a (100)-oriented Cs2IrFCl5 surface (space group I4mm) (14.2 Å thick layer) was studied in r2SCAN, where its maximum atom-resolved spin moment equals 0.567 Bohr magnetons. a (001)-oriented wolframite-type FeVO4 surface (9.5 Å thick layer) was studied in HISS (remark: not the ground state), where its maximum atom-resolved spin moment equals 4.126 Bohr magnetons. rubidium sodium chromium chloride (Rb2NaCrCl6) (space group Fm-3m) was studied in PBEsol, where its maximum atom-resolved spin moment equals 2.808 Bohr magnetons. Within HSE06, a (100) slab of lanthanum vanadium nickel phosphide (LaVNiP2) (space group I-4m2) (3.8 Å thick layer) is found to have a maximum atom-resolved spin moment of 2.099 Bohr magnetons. NiRhF6 (space group R-3) was studied in r2SCAN, where its maximum atom-resolved spin moment equals 1.806 Bohr magnetons. Within MGGAC, a (001) slab of aluminum vanadium oxide (Al2V2O7) (space group C2/c) (14.5 Å thick layer) is found to have a maximum atom-resolved spin moment of 1.087 Bohr magnetons. Within HSE06, a neutral N interstitial in HC2N3 (space group Cmc21) (48-atom cell) (remark: doubtful) is found to have a maximum atom-resolved spin moment of 0.277 Bohr magnetons. Hf substituting for Cu in β-CuCNS (space group R3m) (1 in 8) was studied in HSE06 (remark: doubtful: two programs disagree under PBEsol), where its maximum atom-resolved spin moment equals 1.212 Bohr magnetons. Within r2SCAN, a 2D form of CuC4N2H4Cl2 is found to have a maximum atom-resolved spin moment of 0.610 Bohr magnetons. NbSi26C27 (space group F-43m) was studied in r2SCAN (remark: doubtful), where its maximum atom-resolved spin moment equals 0.027 Bohr magnetons. A (010) slab of iridium manganese telluride (Ir2MnTe6) (space group C2/m) (7.9 Å thick layer) was studied in HSEsol, where its maximum atom-resolved spin moment equals 4.388 Bohr magnetons. Within HSE12, the (11-20) surface of FeCo6Pd (space group P3m1) (6.3 Å film) is found to have a maximum atom-resolved spin moment of 3.283 Bohr magnetons. Within PBEsol, NiWO4 (space group C2/m) is found to have a maximum atom-resolved spin moment of 1.537 Bohr magnetons. As measured, NiWO4 (P2/c) has an ordered moment of 2.25 μB (single crystal, for Ni, single-crystal neutron diffraction). Within B3PW91, neutral antisite N on the Ag sublattice in triclinic AgCN4H4 (space group #2) (40-atom host supercell) (remark: doubtful: differences from other cells or methods may come from unequal k-meshes, smearings or other settings) is found to have a maximum atom-resolved spin moment of 0.995 Bohr magnetons. Within r2SCAN, MnB2TiO6 (space group R-3) is found to have a maximum atom-resolved spin moment of 4.407 Bohr magnetons. Within HSE06, a (010)-oriented double perovskite Ca2CrSbO6 surface (8.3 Å thick layer) is found to have a maximum atom-resolved spin moment of 1.822 Bohr magnetons.